Compound & Space group & Case & observed & Theory & Remark & Result \\
\hline
Co$_{6}$ZrGe$_{3}$Si$_{3}$ & P$\bar{6}$m2 & at 6 GPa & - & MS2 & - & DOS within ~0.4 eV of E$_{F}$ 0.462 states/eV per atom \\
ZrHfGe$_{2}$O$_{8}$ & I$\bar{4}$ & - & - & MACE-MPA-0 (machine-learned potential) & - & elastic constant C$_{44}$ 72.72 GPa; Poisson's ratio (Hill) 0.312; v$_{L}$ (polycrystal) 6.869 km s⁻¹; S-wave velocity of the polycrystalline material 3.591 km s⁻¹; Debye temperature Θ$_{D}$ from the average sound velocity 542.5 K \\
AgCuS & Cmcm & -2.4% biaxial strain in the (010) plane & unstrained AgCuS (room-temperature orthorhombic (beta), Cmc21): band gap = 0.9 eV (optical diffuse reflectance) & hybrid DFT (HSE06) & doubtful: the step to a band edge, which was taken from another method's bands, may not hold here & calculated band-gap energy 0.78 eV \\
WMoO2S2 & P-6m2 & - & - & PBE+D3(BJ) & - & atomic volume 14.3 Å³/atom \\
Ga2ScAlO6 & R3 & - & - & MACE-MPA-0 (machine-learned potential) & - & atomic volume 10.1 Å³/atom \\
Sn$_{2}$PbBaO$_{6}$ & Pmm2 & - & - & HSE06@PBE & - & calculated band-gap energy 2.22 eV \\
Sc$_{2}$Ge$_{2}$Te$_{5}$ & P$\bar{3}$m1 & - & - & rev-vdW-DF2 & - & atomic volume 28.5 Å³/atom \\
ordered Sn$_{0.25}$Si$_{0.75}$C & Amm2 & - & - & GFN1-xTB (tight binding) & - & atomic volume 11.7 Å³/atom \\
A-type Y2O3 & P-3m1 & - & Y2O3 (Ia-3): volume = 14.81 Å³/atom (diffraction) & MACE-MPA-0+D3(BJ) (machine-learned potential) & - & atomic volume 13.6 Å³/atom \\
SnSiO4 & C2221 & - & - & DFT (r2SCAN) & - & formation energy from the elements -2.21 eV per atom \\
SnCdO2 & P4mm & on the lattice of SnGeO2 & - & DFT-LDA & - & calculated band-gap energy 0.00 eV \\
cubic Ag$_{2}$O & Pn$\bar{3}$m & +3.6% shear strain between [001] and [110] & - & DFT (PBE) & - & wavenumber of the lowest-lying optical phonon at the Brillouin zone centre (negative if imaginary) 44.19 1/cm \\
Ti$_{4}$Hf$_{3}$N$_{7}$ & Immm & - & - & DFT (PBE) & - & formation energy from the elements -1.73 eV per atom \\
PtHfSi & F$\bar{4}$3m & - & - & DFT (PBE) & - & compression modulus 161 GPa \\
ordered Cd$_{0.5}$Zn$_{0.5}$S & R$\bar{3}$m & - & - & PET-OMAD-S (machine-learned potential) & - & formation energy from the elements -0.54 eV per atom \\
hcp Re & - & +0.8% uniaxial strain along [1-100] & unstrained Re (P63/mmc): band gap = 0 eV (a metal, no gap) & DFT-LDA & - & calculated band-gap energy 0.00 eV \\
ordered Si$_{0.5}$Ge$_{0.5}$ & I$\bar{4}$m2 & - & - & DFT-LDA & - & DOS within ~0.2 eV of E$_{F}$ 0.353 states/eV per atom; ⟨v$_{F}$⟩ 13.29 10⁵ m/s \\
GaInAsP & Pmm2 & - & - & DFT (PBE) & - & compression modulus 59 GPa \\
Ru$_{3}$NbTaTi & Pmm2 & at 4 GPa & - & SevenNet-l3i5 (machine-learned potential) & - & atomic volume 15.5 Å³/atom \\
ZnAl & Pm-3m & - & - & PET-OMat-S (machine-learned potential) & doubtful: the cell is unstable against strain in DFT & elastic constant C$_{11}$ 35.70 GPa; elastic constant C$_{12}$ 71.04 GPa; elastic constant C$_{44}$ 14.78 GPa \\
Mn$_{3}$Ca$_{2}$O$_{8}$ & C2/m & - & ordered moment = 2 μB (for Mn, 4 K, neutron powder diffraction) & PBE+U & - & maximum atom-resolved spin moment 3.140 μB \\
La2ScAlO6 & Fm-3m & - & - & B3LYP & - & calculated E$_{g}$ (direct) 5.056 eV \\
Sc2AlGaO6 & Cm & - & - & DFT (PBEsol) & doubtful & hole effective mass m$_{h}$* harmonically averaged over directions 1.833 m0 \\
TiSiC2 & P63mc & - & - & PET-OMAD-S (machine-learned potential) & - & formation energy from the elements -0.08 eV per atom \\
AlGa$_{4}$InN$_{6}$ & P3m1 & - & - & DFT (PBEsol) & - & atomic volume 11.9 Å³/atom \\
ScSr2TaO6 & Pmm2 & +1.5% uniaxial strain along [100] & - & DFT (PBE) & - & strain energy 2.567 meV atom⁻¹; σ (uniaxial, tension positive) 4.099 GPa \\
Al$_{2}$Ti$_{3}$V$_{3}$C$_{4}$ & P3m1 & +0.75% shear strain between [0001] and [1-100] & - & DFT (PBE) & - & avg. NN distance r$_{NN}$ 2.179 Å; shortest Al nearest-neighbour distance 2.744 Å; first-shell Al bond distance (max.) 3.008 Å \\
WZrS2Te2 & P-6m2 & +1% biaxial strain in the (0001) plane & - & DFT (r2SCAN) & - & DOS within ~0.2 eV of E$_{F}$ 0.470 states/eV per atom \\
BaFe2PbO6 & P4/mmm & -2.4% biaxial strain in the (001) plane & - & HSE03 & - & calculated band-gap energy 0.00 eV \\
WS$_{3}$ & Pm$\bar{3}$m & - & - & DFT (PBE) & doubtful: it includes the strain energy of another functional's geometry & energy relative to the P4/ncc phase 283.4 meV atom⁻¹ \\
gamma′-Ni$_{4}$N & - & +1% biaxial strain in the (110) plane, other dimensions held & - & DFT (PBEsol) & - & avg. NN distance r$_{NN}$ 2.000 Å; shortest Ni nearest-neighbour distance 1.848 Å; first-shell Ni bond distance (max.) 2.626 Å \\
Ag$_{4}$EuC$_{4}$ & P4$_{2}$/n & - & - & PBE+U & - & atomic volume 17.4 Å³/atom \\